A two-dimensional crystal of GeSSe (P3m1, #156) (number of layers: 3) was studied in r2SCAN+D3(BJ), where its energy of cleavage equals 0.34 J/m². ordered In0.5Al0.5N (010) (Pmn21, #31) (thickness t = 5.9 Å) was studied in SevenNet-0 (machine-learned potential), where its E_surf equals 2.68 J/m². Within DFT (PBEsol), L12 PrPt3 (Pm-3m, #221) is found to have an a of 4.102 angstrom, a mass density of 17.47 g/cc, an average nearest-neighbour interatomic distance of 2.901 angstrom and a closest atom–atom distance of 2.901 angstrom. In experiments on PrPt3 (Pm-3m), a = 4.066 Å (ordered Cu3Au type). Within DFT (PBEsol), the (001) surface of orthorhombic ZnSb (Pbca) (12.1 Å film) (remark: doubtful: the gap is so narrow that the bands may be crossed or inverted) is found to have a calculated minimum vertical band gap of 0.409 eV. ordered Sc0.75Al0.25N (C2/m, #12) was studied in r2SCAN meta-GGA, where its a equals 10.31 angstrom, its b lattice parameter equals 3.113 angstrom, its unit-cell parameter c equals 5.414 angstrom and its angle between the a and c axes of the conventional cell equals 99.63 deg. Within rev-vdW-DF2, InBr (Cmcm, #63) is found to have an a of 4.508 angstrom, a b lattice parameter of 12.34 angstrom, a unit-cell parameter c of 4.630 angstrom, a mass density of 5.023 g/cc, an average nearest-neighbour interatomic distance of 3.034 angstrom and a mean layer spacing of 6.169 angstrom. In experiments on InBr (Cmcm), a = 4.46, b = 12.39, c = 4.73 Å (diffraction, on the paper's own axes) and the density is 4.96 g/cm³ (orthorhombic, 298 K). Within DFT (PBEsol), As substituting for Se in a sheet of SnSeTe (8.33% As) is found to have a near-Fermi-level density of states (DOS, window half-width ≈ 0.4 eV) of 0.395 states/eV per atom. Within DFT-LDA, the (100) surface of CaMnO3 (Pnma) (5.4 Å film) (remark: not the ground state) is found to have a max. atomic spin moment ms of 2.804 μ_B. Within PET-OMAD-S (machine-learned potential), a neutral Cu vacancy in RuCu2Al6 (P-3m1) (36-atom cell, from the pure elements) is found to have a defect formation energy of 0.78 eV. Within rVV10, a Ru_{Nb} center in VNbS4 (P-6m2, #187) (substitution level 1/4) is found to have an energy of substitution of 0.85 eV. Within rVV10, TaWMoS6 (Cm, #8) is found to have a ΔEf of -1.01 eV per atom. Within WC, a film, in (110) orientation, of NbC (slab thickness of about 13 Å) is found to have a near-Fermi-level density of states (DOS, window half-width ≈ 0.2 eV) of 0.443 states/eV per atom.